Calculated properties

According to SevenNet-l3i5 (machine-learned potential), tungsten cobalt silicide (WCo2Si) (space group Fm-3m, No. 225) (remark: without LO-TO splitting) has an ω_max(Γ) of 175 1/cm. According to PBEsol, tungsten molybdenum silicide (W2MoSi6) (space group C222, No. 21) ((001)-plane biaxial strain: +2%, cell clamped out of plane) has a frequency of the lowest Γ-point optical mode (negative values denote imaginary frequencies) of 147.9 1/cm. According to PBEsol+U, cubic strontium titanium oxide (remark: doubtful: it includes the strain energy of another functional's geometry) has a total energy with respect to the P63/mmc structure of -55.23 meV atom⁻¹. At the PBEsol level, In3AlP3As (space group Aem2) shows a calculated bandgap energy of 0.82 eV. According to r2SCAN, yttrium aluminum nitride (YAl4N5) (space group R-3m, No. 166) (+2% (10-10) biaxial strain) has a calculated bandgap energy of 0.74 eV. According to PBE, GeO6Si2 (space group C2, No. 5) (+0.5% uniaxial strain parallel to [010]) has a lattice parameter a of 8.775 Å, a b-axis lattice constant of 5.019 Å, a unit-cell parameter c of 5.557 Å, a crystallographic density Dx of 3.050 g/cm^3, a ⟨dNN⟩ of 1.642 Å and a minimum distance from Ge to its nearest neighbors of 1.744 Å. As measured, Si3N4 (γ, spinel, Fd-3m) has a band gap of 5.05 eV (direct). At the PBEsol level, β-silicon nitride shows a calculated bandgap energy of 4.17 eV. At the PET-MAD-S 1.6 (machine-learned potential) level, YSc2InN4 (space group R3m) shows a C44 of 102.9 GPa. At the PBEsol level, NaZnHBr2 (space group Pmmm) (at 5 GPa) shows a maximum first-shell bond length around sodium of 2.987 Å and a volumetric strain of -9.806 %. At the LDA+U level, TiSiO4 (space group Cmmm) shows a cell volume per atom of 9.0 Å³ per atom. Measurements on GaSe (P63mc) find a band gap of 2.3 eV (film, 3 layers, 77 K, scanning tunnelling spectroscopy). At the LDA level, delta-gallium(II) selenide shows a calculated min. direct gap of 0.607 eV. At the SevenNet-0 (machine-learned potential) level, Pb3HfNb2O9 (space group Cmmm) (+1% uniaxial strain along [010]) shows a strain energy of 0.538 meV atom⁻¹ and a uniaxial stress (+ tensile, − compressive) of 1.219 GPa. According to PET-OMat-S (machine-learned potential), barium zirconium titanium oxide (Ba3ZrTi2O9) (space group Cmm2, No. 35) has a cell volume per atom of 14.1 Å³ per atom. At the r2SCAN level, As4In6PSb (space group Pm, No. 6) (+2% (001) biaxial strain) shows a maximum first-shell bond length around arsenic of 2.732 Å and an ε⊥ (normal to the (001) plane) of -1.152 %. According to PBE, La3Co2Sn7 intermetallic (space group Cmmm, No. 65) has a formation energy of -0.57 eV atom⁻¹. Experiment gives RbMnSb (P4/nmm) an ordered moment of 4.22 μB (for Mn, at 9.9 K, by neutron diffraction). According to r2SCAN, rubidium manganese antimonide (RbMnSb) (space group P4/nmm, No. 129) has a polycrystalline shear modulus in the Voigt-Reuss-Hill approximation of 15.22 GPa, an E_Hill of 37.74 GPa, a largest on-site spin moment of 4.241 μB, a VRH Poisson's ratio of 0.240 and an isotropic aggregate VP of 3.135 km s⁻¹. According to PBE, H4MnO2BrCl (space group Cm) (+1% uniaxial strain along [010]) has a cell volume per atom of 15.3 Å³ per atom. According to r2SCAN, LaYO3 (lanthanum yttrium oxide) (space group R-3c, No. 167) has a crystallographic density Dx of 5.931 g/cm^3, a ⟨dNN⟩ of 2.259 Å, a lattice parameter a of 6.052 Å, a unit-cell parameter c of 14.61 Å and an average distance from the Y site to its 6 nearest neighbors of 2.246 Å. At the SevenNet-l3i5 (machine-learned potential) level, barium strontium hafnium oxide (BaSrHf2O6) (space group Fm-3m, No. 225) shows an isotropic aggregate VP of 6.132 km s⁻¹, an aggregate shear-wave velocity VS of 3.554 km s⁻¹ and a Debye temperature ΘD from the average sound velocity of 481.3 K. According to PBEsol, GeO4Si (space group C2, No. 5) (at a pressure of 9 GPa) has a cell volume per atom of 12.3 Å³ per atom. At the PBEsol level, AsCl2CsSr2 (space group P-6m2, No. 187) (strained +0.75% in shear between [0001] and [1-100]) shows a strain energy of 0.068 meV atom⁻¹ and a shear stress component of 0.086 GPa. According to MACE-MPA-0+D3(BJ) (machine-learned potential), Si2CO6 (space group C222) has a cell volume per atom of 11.7 Å³ per atom. According to PBEsol, CoGeNiSi (space group Pmm2, No. 25) (+1.6% uniaxial strain parallel to [001]) has an average DOS within approximately ±0.2 eV of the Fermi level of 0.520 states/eV per atom, a Fermi-surface average of vF of 3.147 10⁵ m/s, a strain energy of 2.705 meV atom⁻¹ and a uniaxial stress (+ tensile, − compressive) of 4.407 GPa. According to GFN1-xTB (tight binding), MoS2Se2W (space group P-6m2, No. 187) (+3% (0001) biaxial strain) (remark: doubtful: it relaxed to a cell whose proportions differ from the given one's by over 8%; without LO-TO splitting) has an ω_max(Γ) of 381 1/cm.